Calculated properties

| crystal | space group | case | experimental value | functional | remark | highest-frequency Γ mode without LO–TO splitting [cm^-1] |
|---|---|---|---|---|---|---|
| CaPtCuSi2 | I-4m2 | - | - | HSE06 | without LO-TO splitting | 403 |
| delafossite CuAlO2 | R-3m | +2% biaxial strain in the (10-10) plane | unstrained CuAlO2 (delafossite 3R, R-3m): highest zone-centre phonon = 773 cm⁻¹ (powder, 300 K, Raman spectroscopy) | PBEsol | without LO-TO splitting | 711 |
| rhombohedral CdZn<sub>4</sub>Se<sub>4</sub>Te | R3m, #160 | -1.6% biaxial strain in the (11-20) plane | - | PBEsol | without LO-TO splitting | 235 |
| rhombohedral Cd<sub>5</sub>Se<sub>3</sub>Te<sub>2</sub> | R3m, #160 | +1.5% uniaxial strain along [0001] | - | PBEsol | without LO-TO splitting | 187 |
| B11 TiAu | P4/nmm, #129 | - | - | HSE06 | without LO-TO splitting | 304 |
| trigonal Ti<sub>5</sub>VCN<sub>5</sub> | P3m1, #156 | - | - | SevenNet-0 (machine-learned potential) | without LO-TO splitting | 615 |
| monoclinic BiSb<sub>3</sub>Te<sub>6</sub> | Cm, #8 | - | - | r²SCAN+D3(BJ) | without LO-TO splitting | 170 |
| monoclinic ZrTiTe<sub>4</sub> | P2/m, #10 | +1.8% shear strain between [010] and [100] | - | rVV10 | without LO-TO splitting | 230 |